DFT results

According to GGA-PBEsol, Ba2HfZrO6 in P4/mmm (at 4.5 GPa) has a volume of 14.1 Å³/atom.

According to GGA-PBE, wurtzite SnC in P63mc has a volume of 16.4 Å³/atom.

As measured, AlN (P63mc) at ambient pressure has a volume of 10.43 Å³/atom (diffraction). According to GGA-PBE, wurtzite AlN in P63mc (at 6 GPa) has a volume of 10.4 Å³/atom.

According to GFN1-xTB (tight binding), InGa3O6 in R3, No. 146 has a volume of 11.1 Å³/atom.

According to PET-OMat-S (machine-learned potential), Hf2Nb3N5 in R-3m, No. 166 (at 20 GPa) has a volume of 10.6 Å³/atom.

Experimentally, unstrained GaAs (F-43m) has a volume of 22.59 Å³/atom (diffraction). At the GFN1-xTB (tight binding) level, wurtzite GaAs in P63mc (-0.8% uniaxial strain along [1-100]) shows a volume of 24.0 Å³/atom.

According to PBE+SOC, CsCl-type lithium auride in Pm-3m, No. 221 has a volume of 15.0 Å³/atom.

At the rev-vdW-DF2 level, NbReS2Te2 in Pmn21 shows a volume of 22.2 Å³/atom.

At the MACE-MPA-0 (machine-learned potential) level, Ru2CoPtAl4 in P4/mmm, No. 123 shows a volume of 13.3 Å³/atom.

At the GGA-PBEsol level, Hf2ZrCN2 in I4/mmm shows a volume of 11.8 Å³/atom.

At the GGA-PBEsol level, Cs2PbSnCl6 in P4/mmm, No. 123 shows a volume of 34.7 Å³/atom.

At the GGA-PBEsol level, Ba2TeO5 in C2/c shows a volume of 16.0 Å³/atom.

According to GGA-PBE, HfZrTiO6 in Imm2, No. 44 has a volume of 10.6 Å³/atom.

At the GGA-PBE level, SnSi3CGe3 in Cm, No. 8 (-0.75% uniaxial strain along [010]) shows a volume of 20.1 Å³/atom.

According to PET-MAD-S 1.6 (machine-learned potential), Li2BiNbO6 in R-3 (-0.5% biaxial strain in the (0001) plane) has a volume of 11.1 Å³/atom.

Experiment gives MnCO3 (R-3c) a volume of 10.29 Å³/atom (295 K, diffraction). According to MACE-MPA-0 (machine-learned potential), calcite-type manganese(II) carbonate has a volume of 11.0 Å³/atom.